Computed values

1. B1 lead telluride: DFT (PBE) Hill shear modulus 23.78 GPa, Hill-averaged Young's modulus 59.22 GPa, single-crystal elastic constant C11 104.1 GPa, single-crystal elastic constant C12 6.05 GPa, single-crystal elastic constant C44 13.98 GPa, Poisson's ratio (Voigt–Reuss–Hill average) 0.245 [measured: shear modulus = 23.1 GPa, Young's modulus = 56.9 GPa, C11 = 105.3 GPa (single crystal, 300 K), C12 = 7.7 GPa (300 K), C44 = 13.43 GPa (altaite, 298 K), Poisson's ratio = 0.27 (cubic, polycrystal, 293 K)]
2. vacancy-ordered double perovskite Rb2PtCl6 (Fm-3m): DFT (PBEsol) Hill shear modulus 7.85 GPa, Hill-averaged Young's modulus 19.77 GPa, single-crystal elastic constant C11 22.03 GPa, single-crystal elastic constant C12 9.60 GPa, single-crystal elastic constant C44 9.17 GPa
3. tetragonal yttrium aluminum germanide (YAlGe) (I41md, #109): DFT (PBEsol) Hill shear modulus 50.92 GPa, Hill-averaged Young's modulus 127.6 GPa, single-crystal elastic constant C11 126.5 GPa, single-crystal elastic constant C12 59.09 GPa, single-crystal elastic constant C13 60.93 GPa, single-crystal elastic constant C33 167.5 GPa
4. cubic K4I3Br (Pm-3m, #221): DFT (PBEsol) Hill shear modulus 6.47 GPa, Hill-averaged Young's modulus 16.61 GPa, highest Gamma-point phonon wavenumber of the calculated cell 119.2 1/cm, enthalpy of mixing ΔH_mix from the Fm-3m end members KI and KBr 12.10 meV/atom, Poisson's ratio (Voigt–Reuss–Hill average) 0.283, polycrystalline longitudinal sound velocity 2.630 km s⁻¹
5. BaClI (P4/nmm): DFT (PBEsol) Hill shear modulus 13.26 GPa, Hill-averaged Young's modulus 34.54 GPa, single-crystal elastic constant C11 43.79 GPa, single-crystal elastic constant C12 19.08 GPa, single-crystal elastic constant C13 22.07 GPa
6. GaAl2Sb2As (I-4m2): PET-MAD-S 1.6 (machine-learned potential) Hill shear modulus 32.24 GPa, Hill-averaged Young's modulus 81.03 GPa, single-crystal elastic constant C11 102.8 GPa, single-crystal elastic constant C12 21.66 GPa, single-crystal elastic constant C13 41.51 GPa, single-crystal elastic constant C33 84.29 GPa
7. zinc telluride: DFT (LDA) Hill shear modulus 26.36 GPa, Hill-averaged Young's modulus 68.31 GPa, single-crystal elastic constant C11 78.71 GPa, single-crystal elastic constant C12 44.35 GPa, single-crystal elastic constant C44 35.12 GPa, highest Gamma-point phonon wavenumber of the calculated cell 190.4 1/cm [measured: shear modulus = 23.5 GPa, Young's modulus = 61.1 GPa, C11 = 71.3 GPa (cubic), C12 = 40.7 GPa (cubic), C44 = 31.2 GPa (cubic)]
8. zinc-blende SiGe (F-43m, #216): DFT (PBEsol) Hill shear modulus 57.35 GPa, Hill-averaged Young's modulus 139.3 GPa, single-crystal elastic constant C11 138.4 GPa, single-crystal elastic constant C12 52.75 GPa, single-crystal elastic constant C44 69.75 GPa
9. wurtzite mercury telluride (P63mc, #186): DFT (PBEsol) Hill shear modulus 13.69 GPa, Hill-averaged Young's modulus 37.00 GPa, single-crystal elastic constant C11 60.96 GPa, single-crystal elastic constant C12 35.54 GPa, single-crystal elastic constant C13 27.01 GPa, single-crystal elastic constant C33 72.59 GPa [measured: HgTe (F-43m): shear modulus = 14.7 GPa, Young's modulus = 39.4 GPa (290 K, Hill average from single-crystal stiffnesses)]
10. tetragonal yttrium scandium indium nitride (Y2ScInN4) (P4mm, #99): PET-OMAD-S (machine-learned potential) Hill shear modulus 108.7 GPa, Hill-averaged Young's modulus 268.6 GPa, single-crystal elastic constant C11 315.3 GPa, single-crystal elastic constant C12 75.45 GPa, single-crystal elastic constant C13 109.2 GPa, single-crystal elastic constant C33 305.2 GPa
11. Si3C5 (P-43m): DFT (LDA) Hill shear modulus 227.0 GPa, Hill-averaged Young's modulus 527.2 GPa, highest Gamma-point phonon wavenumber of the calculated cell 907.8 1/cm, mixing energy relative to Si and C in the Fd-3m structure 146.9 meV/atom, Poisson's ratio (Voigt–Reuss–Hill average) 0.161, Vickers hardness (empirical model) 34.28 GPa
12. tetragonal In2AlNAs2 (I-4m2, #119): DFT (PBEsol) Hill shear modulus 33.67 GPa, Hill-averaged Young's modulus 88.46 GPa, single-crystal elastic constant C11 134.2 GPa, single-crystal elastic constant C12 43.01 GPa, single-crystal elastic constant C13 63.61 GPa, single-crystal elastic constant C33 103.4 GPa
13. GaAlSb2 (P-4m2), +2.4% biaxial strain in the (001) plane: DFT (PBEsol) Hill shear modulus 29.30 GPa, Hill-averaged Young's modulus 72.86 GPa, single-crystal elastic constant C11 88.94 GPa, single-crystal elastic constant C12 18.60 GPa, single-crystal elastic constant C13 35.57 GPa
14. monoclinic AlBN2 (Cm, #8), (001)-plane biaxial strain: +0.5%: rev-vdW-DF2 Hill shear modulus 95.78 GPa, Hill-averaged Young's modulus 249.1 GPa, elastic strain energy 0.689 meV/atom, mean in-plane normal stress in the tension-positive convention 2.539 GPa, Poisson's ratio (Voigt–Reuss–Hill average) 0.300
15. tetragonal rubidium silver chloride (RbAgCl2) (P4/mmm, #123): DFT (PBEsol) Hill shear modulus 10.07 GPa, Hill-averaged Young's modulus 26.99 GPa, highest Gamma-point phonon wavenumber of the calculated cell 231.3 1/cm, Poisson's ratio (Voigt–Reuss–Hill average) 0.341, polycrystalline longitudinal sound velocity 3.206 km s⁻¹, polycrystalline shear wave velocity 1.576 km s⁻¹
16. Ti2MoAl5 (P4/mmm): PET-OMAD-S (machine-learned potential) Hill shear modulus 67.15 GPa, Hill-averaged Young's modulus 170.2 GPa, single-crystal elastic constant C11 170.8 GPa, single-crystal elastic constant C12 112.0 GPa, single-crystal elastic constant C13 85.93 GPa, single-crystal elastic constant C33 185.9 GPa
17. CdMgSSe (P3m1): DFT (PBEsol) Hill shear modulus 15.78 GPa, Hill-averaged Young's modulus 43.19 GPa, single-crystal elastic constant C11 77.46 GPa, single-crystal elastic constant C12 46.78 GPa, single-crystal elastic constant C13 40.09 GPa
18. trigonal titanium molybdenum germanide (TiMoGe) (P3m1, #156): PET-OMat-S (machine-learned potential) Hill shear modulus 27.46 GPa, Hill-averaged Young's modulus 76.56 GPa, single-crystal elastic constant C11 172.1 GPa, single-crystal elastic constant C12 87.76 GPa, single-crystal elastic constant C13 89.75 GPa, single-crystal elastic constant C33 211.3 GPa
19. zircon-type lutetium arsenate: PET-OMAD-S (machine-learned potential) Hill shear modulus 55.27 GPa, Hill-averaged Young's modulus 143.4 GPa, single-crystal elastic constant C11 187.6 GPa, single-crystal elastic constant C12 54.01 GPa, single-crystal elastic constant C13 76.47 GPa, single-crystal elastic constant C33 312.1 GPa
20. tetragonal Ti-Ta-Al compound Ti2TaAl5 (P4/mmm, #123): PET-OMAD-S (machine-learned potential) Hill shear modulus 74.01 GPa, Hill-averaged Young's modulus 182.0 GPa, single-crystal elastic constant C11 179.6 GPa, single-crystal elastic constant C12 89.76 GPa, single-crystal elastic constant C13 69.85 GPa, single-crystal elastic constant C33 192.3 GPa
21. cubic lanthanum yttrium sulfide (LaY3S4) (Pm-3m, #221): PET-OMAD-S (machine-learned potential) Hill shear modulus 35.37 GPa, Hill-averaged Young's modulus 94.16 GPa, highest Gamma-point phonon wavenumber of the calculated cell 316.9 1/cm, enthalpy of mixing ΔH_mix from the Fm-3m end members LaS and YS 36.22 meV/atom, Poisson's ratio (Voigt–Reuss–Hill average) 0.331, polycrystalline longitudinal sound velocity 5.210 km s⁻¹
22. CaAl2Si2-type BaMg2As2 (P-3m1, #164): DFT (PBEsol) Hill shear modulus 34.76 GPa, Hill-averaged Young's modulus 84.32 GPa, single-crystal elastic constant C11 92.27 GPa, single-crystal elastic constant C12 27.41 GPa, single-crystal elastic constant C13 27.41 GPa
23. WMoRhAl5 (P4/mmm): PET-OMat-S (machine-learned potential) Hill shear modulus 65.78 GPa, Hill-averaged Young's modulus 172.9 GPa, single-crystal elastic constant C11 214.3 GPa, single-crystal elastic constant C12 153.8 GPa, single-crystal elastic constant C13 94.76 GPa, single-crystal elastic constant C33 283.4 GPa
24. defect chalcopyrite HgAl2Te4: PET-OMAD-S (machine-learned potential) Hill shear modulus 17.55 GPa, Hill-averaged Young's modulus 43.75 GPa, single-crystal elastic constant C11 42.00 GPa, single-crystal elastic constant C12 17.55 GPa, single-crystal elastic constant C13 23.72 GPa, single-crystal elastic constant C33 47.23 GPa
25. rhombohedral zirconium tantalum boride (ZrTa2B6) (R-3m, #166): PET-OMAD-S (machine-learned potential) Hill shear modulus 195.8 GPa, Hill-averaged Young's modulus 468.6 GPa, highest Gamma-point phonon wavenumber of the calculated cell 806.9 1/cm, enthalpy of mixing ΔH_mix from the P6/mmm end members ZrB2 and TaB2 -18.27 meV/atom, Poisson's ratio (Voigt–Reuss–Hill average) 0.197, polycrystalline longitudinal sound velocity 7.111 km s⁻¹
26. tetragonal GeSiC2 (P-4m2, #115): PET-OMAD-S (machine-learned potential) Hill shear modulus 157.2 GPa, Hill-averaged Young's modulus 371.9 GPa, single-crystal elastic constant C11 432.1 GPa, single-crystal elastic constant C12 32.08 GPa, single-crystal elastic constant C13 123.1 GPa, single-crystal elastic constant C33 337.0 GPa
27. wurtzite BP (P63mc): PET-OMAD-S (machine-learned potential) Hill shear modulus 137.6 GPa, Hill-averaged Young's modulus 321.8 GPa, single-crystal elastic constant C11 359.8 GPa, single-crystal elastic constant C12 80.84 GPa, single-crystal elastic constant C13 42.25 GPa, single-crystal elastic constant C33 412.0 GPa [measured: BP (F-43m): shear modulus = 136 GPa, Young's modulus = 324 GPa]
28. trigonal Co-Cu-Al compound CoCuAl3 (P3m1, #156): EAM (force field) Hill shear modulus 15.72 GPa, Hill-averaged Young's modulus 44.56 GPa, single-crystal elastic constant C11 113.2 GPa, single-crystal elastic constant C12 97.31 GPa, single-crystal elastic constant C13 64.93 GPa, single-crystal elastic constant C33 128.4 GPa
29. gallium nitride, at 9 gigapascals: DFT (PBEsol) Hill shear modulus 107.3 GPa, Hill-averaged Young's modulus 278.3 GPa, single-crystal elastic constant C11 384.1 GPa, single-crystal elastic constant C12 169.2 GPa, single-crystal elastic constant C13 129.8 GPa [measured: GaN (P63mc) at ambient pressure: Young's modulus = 294 GPa, C11 = 390 GPa (single crystal, 300 K); GaN (hexagonal, P63mc) at ambient pressure: shear modulus = 121 GPa (Voigt average of measured single-crystal stiffnesses); GaN (wurtzite, P63mc) at ambient pressure: C12 = 145 GPa, C13 = 106 GPa]
30. rhombohedral AlBNP (R3m, #160), +4.5% shear deformation between [1-100] and [0001]: PBE+D3(BJ) Hill shear modulus 119.0 GPa, Hill-averaged Young's modulus 290.0 GPa, elastic strain energy 5.847 meV/atom, shear stress σs 3.592 GPa, Poisson's ratio (Voigt–Reuss–Hill average) 0.218
31. cubic cadmium mercury telluride (Cd3HgTe4) (P-43m, #215): DFT (PBEsol) Hill shear modulus 13.86 GPa, Hill-averaged Young's modulus 37.42 GPa, highest Gamma-point phonon wavenumber of the calculated cell 147.6 1/cm, enthalpy of mixing ΔH_mix from the F-43m end members CdTe and HgTe 3.370 meV/atom, Poisson's ratio (Voigt–Reuss–Hill average) 0.350, polycrystalline longitudinal sound velocity 3.076 km s⁻¹
32. perovskite potassium zinc fluoride (Pm-3m, #221): DFT (PBE) Hill shear modulus 33.20 GPa, Hill-averaged Young's modulus 86.24 GPa, single-crystal elastic constant C11 118.7 GPa, single-crystal elastic constant C12 47.80 GPa, single-crystal elastic constant C44 31.78 GPa [measured: shear modulus = 39.2 GPa (perovskite, 295 K, Hill average of measured single-crystal constants, ultrasonic pulse), C11 = 134.5 GPa, C12 = 52.7 GPa, C44 = 38.1 GPa]